{"compound": "GaSb (gallium antimonide)", "system": "thin film exposing the (110) face, ~11 Å thick", "method": "SCAN", "calculated band gap [eV]": 0.47}
{"compound": "Bi2SSeTe", "space_group": "R3m", "system": "sheet, 1 layer", "method": "PBE+D3(BJ)", "calculated band gap [eV]": 1.29}
{"compound": "WSTe", "space_group": "No. 160", "system": "2D sheet, 1 monolayer", "method": "HSE06@PBE", "calculated band gap [eV]": 1.82}
{"compound": "Ga2Se3", "space_group": "P6122", "system": "(0001) surface, 12.8 Å film", "experiment": "bulk Ga2Se3 (β, Cc): band gap = 1.98 eV (300 K, indirect, optical absorption)", "method": "HSE06@PBE", "calculated band gap [eV]": 1.97}
{"compound": "orthorhombic tridymite (SiO2)", "space_group": "No. 20", "system": "(110)-oriented surface, 4.4 Å thick layer", "experiment": "bulk SiO2 (phase not stated): band gap = 8.8 eV (approximate value)", "method": "HSE06", "calculated band gap [eV]": 7.24}
{"compound": "VCrAs2 (vanadium chromium arsenide)", "space_group": "No. 26", "system": "(010)-oriented surface, 6.2 Å thick layer", "method": "GGA-PBEsol", "calculated band gap [eV]": 0.00}
{"compound": "AlSb (aluminum antimonide)", "system": "(110)-oriented surface, 17.6 Å thick layer", "experiment": "bulk AlSb (zincblende, F-43m): band gap = 1.6 eV (0 K)", "method": "HSE06@PBE", "calculated band gap [eV]": 1.28}
{"compound": "zinc-blende BP", "experiment": "band gap = 2.1 eV", "method": "HSE06", "calculated band gap [eV]": 1.97}
{"compound": "Al2NP (11-20)", "space_group": "No. 156", "system": "10.5 Å thick layer", "method": "BLYP", "calculated band gap [eV]": 0.99}
{"compound": "B3As2Sb (11-20)", "space_group": "No. 156", "system": "3.5 Å thick layer", "method": "GGA-PBEsol", "calculated band gap [eV]": 1.01}
{"compound": "Pb3SnI8", "space_group": "P2/m", "method": "PBE+D3", "calculated band gap [eV]": 2.00}
{"compound": "intermetallic PdNi4", "space_group": "No. 12", "method": "GGA-PBEsol", "calculated band gap [eV]": 0.00}
{"compound": "PtSeTe (11-20)", "space_group": "No. 156", "system": "3.9 Å thick layer", "method": "GGA-PBE", "calculated band gap [eV]": 0.53}
{"compound": "ordered Y2In2Al0.5Ga0.5N5", "space_group": "No. 10", "method": "HSEsol", "calculated band gap [eV]": 2.44}
{"compound": "LaAlH6 (lanthanum aluminum hydride)", "space_group": "No. 166", "system": "(11-20)-oriented surface, 16.1 Å thick layer", "method": "HSE06@PBE", "calculated band gap [eV]": 3.20}
{"compound": "B1 PbTe (110)", "system": "13.9 Å thick layer", "experiment": "bulk PbTe (rock salt, Fm-3m): band gap = 0.19 eV (4 K, earlier experiment)", "method": "GGA-PBE", "calculated band gap [eV]": 0.85}
{"compound": "NiCuIn", "space_group": "P3m1", "system": "(11-20) surface, 8.4 Å film", "method": "GGA-PBE", "calculated band gap [eV]": 0.00}
{"compound": "monoclinic ZrO2 (001)", "space_group": "No. 14", "system": "10.4 Å thick layer", "experiment": "bulk ZrO2 (P21/c): band gap = 5.5 eV", "method": "GGA-PBE", "calculated band gap [eV]": 3.58}
{"compound": "tetragonal HfO2 (100)", "system": "12.4 Å thick layer", "experiment": "bulk HfO2 (amorphous): band gap = 5.7 eV (electron energy loss spectroscopy)", "method": "HSE06@PBE", "calculated band gap [eV]": 5.30}
{"compound": "ZnO", "space_group": "F-43m", "system": "(110) surface, 8.2 Å film", "experiment": "bulk ZnO (zinc blende, F-43m): band gap = 3.27 eV", "method": "PBE0@PBE", "calculated band gap [eV]": 3.55}
{"compound": "AlN (aluminum nitride)", "system": "thin film exposing the (11-20) face, ~8 Å thick", "method": "PBE0@PBE", "calculated band gap [eV]": 4.64}
{"compound": "Cu", "system": "thin film exposing the (0001) face, ~8 Å thick", "method": "GGA-PBE", "calculated band gap [eV]": 0.00}
{"compound": "SrMg2CO", "system": "(11-20) film, about 8 Å thick (on the ordered crystal's own axes), with Pb for the outermost Sr", "method": "PBE+rVV10L", "calculated band gap [eV]": 0.53}
{"compound": "Ga6As3PN2", "space_group": "No. 1", "method": "PBE0", "calculated band gap [eV]": 2.54}
{"compound": "Al6AsPN4", "space_group": "Cm", "method": "HSE06@PBE", "calculated band gap [eV]": 3.04}
{"compound": "ordered K1.5Rb0.5Pd3Te4", "space_group": "No. 5", "method": "HSE06@PBE", "calculated band gap [eV]": 0.90}
{"compound": "ordered BiSbTe2.5Se0.5", "space_group": "No. 8", "system": "2D sheet, 1 monolayer", "method": "HSE06", "calculated band gap [eV]": 1.17}
{"compound": "α-PbO2 (100)", "system": "7.6 Å thick layer", "experiment": "bulk PbO2 (β, P42/mnm): optical gap = 1.7 eV", "method": "GGA-PBE", "calculated band gap [eV]": 0.46}
{"compound": "zinc-blende GaN", "space_group": "F-43m", "system": "(110) surface, 14.6 Å film", "experiment": "bulk GaN (zincblende, F-43m): band gap = 3.3 eV (0 K)", "method": "HSE06@PBE", "calculated band gap [eV]": 2.82}
{"compound": "MgZn2O3 (magnesium zinc oxide)", "space_group": "No. 44", "system": "(010)-oriented surface, 14.5 Å thick layer", "experiment": "MgZn2O3 (alloy, P63mc): band gap = 3.99 eV (film, optical transmission)", "method": "HSE06@PBE", "calculated band gap [eV]": 3.37}
{"compound": "ordered In0.6Al0.4P0.4As0.6 (11-20)", "space_group": "No. 160", "system": "8.3 Å thick layer", "method": "HSE06", "calculated band gap [eV]": 1.97}
{"compound": "InGaNAs", "space_group": "P3m1", "system": "(11-20) surface, 3.7 Å film", "method": "GGA-PBE", "calculated band gap [eV]": 1.32}